{"formula": "Sn2GeSi", "case": "(010) film, about 8 Å thick (on the ordered crystal's own axes)", "xc": "PBEsol", "remark": "doubtful", "electronic DOS in a window of about ±0.2 eV centered on the Fermi energy [states/eV per atom]": 0.498}
{"formula": "HfZrO4", "sg": "Pmmn", "xc": "r2SCAN", "remark": "doubtful: it includes the strain energy of another functional's geometry", "ΔEf [eV/atom]": -3.82}
{"formula": "Y4C4IBr3", "case": "sheet", "xc": "PBE", "electronic DOS in a window of about ±0.4 eV centered on the Fermi energy [states/eV per atom]": 0.246}
{"formula": "Ta4BC", "sg": "I422, #97", "xc": "MACE-MPA-0 (machine-learned potential)", "energy relative to the composition-weighted average of Ta2B and Ta2C in their I4/mcm forms [meV atom⁻¹]": 49.55}
{"formula": "AgCuAl3", "sg": "P3m1, #156", "case": "(11-20) slab, 4.3 Å thick film", "xc": "PBE", "remark": "doubtful", "electronic DOS in a window of about ±0.2 eV centered on the Fermi energy [states/eV per atom]": 0.376}
{"formula": "Co5Os", "sg": "R32, #155", "xc": "PET-OMat-S (machine-learned potential)", "B0 [GPa]": 162}
{"formula": "TiGaSb", "sg": "Fdd2, #43", "case": "(100) slab, 7.9 Å thick film", "xc": "LDA", "electron work function [eV]": 4.23}
{"formula": "Ni3S2", "case": "slab model of the (10-11) surface, around 12 angstroms thick, outermost nickel swapped out for gallium", "xc": "r2SCAN+rVV10", "electron work function [eV]": 4.36}
{"formula": "SnPtS2Se2", "sg": "Pm", "case": "sheet, 3 layers", "xc": "LDA", "hole eff. mass (directional harmonic avg.) [mₑ]": 0.516}
{"formula": "NiAg3In8", "sg": "P422, #89", "xc": "LDA", "remark": "doubtful: it includes the strain energy of another functional's geometry", "energy relative to the composition-weighted average of AgIn2 and NiIn2 in their I4/mcm forms [meV atom⁻¹]": 18.50}
{"formula": "RuO2", "sg": "P42/mnm, #136", "case": "(100) slab, 6.7 Å thick film", "xc": "r2SCAN", "calculated VBM–CBM gap [eV]": 0.00, "expt.": "bulk RuO2 (P42/mnm): band gap = 0 eV (a metal, no gap)"}
{"formula": "Ga3AlAs4", "sg": "P3m1, #156", "case": "(11-20) slab, 4.1 Å thick film", "xc": "PBEsol", "CBM depth below vacuum [eV]": 3.61}